Compound; Space group; Method; Remark; Spin moment per Mn atom [μ_B]; lab value
half-Heusler SnPtMn; -; HSE06+D3; D3 may have made this false; 4.32; ordered moment 3.52 μB (cubic half-Heusler, for Mn, 2 K, powder neutron diffraction)
pyrite-type manganese diselenide; -; PBE+D3; D3 may have made this false; 2.77; ordered moment 5 μB (cubic, for Mn, 4.2 K)
beta-manganese sulfide; -; revPBE; -; 3.95; ordered moment 5 μB (β, for Mn, 4.7 K)
cubic perovskite thallium manganese chloride; Pm-3m; DFT (r2SCAN); -; 4.38; TlMnCl3 (phase not stated): ordered moment 4.7 μB (for Mn, 4.2 K, neutron diffraction)
tetragonal manganese distannide; I4/mcm; LAK; -; 4.04; ordered moment 2.33 μB (tetragonal, for Mn, 4.2 K)
monoclinic manganese phosphorus trisulfide; C2/m; r2SCAN+rVV10; -; 4.33; ordered moment 4.43 μB (monoclinic layered, antiferromagnetic, for Mn, neutron powder diffraction)
manganese metasilicate clinopyroxene; -; DFT-PBE; -; 4.03; -
hauerite (manganese disulfide); Pa-3; r2SCAN+rVV10; -; 4.25; ordered moment 5 μB (for Mn, 4.2 K)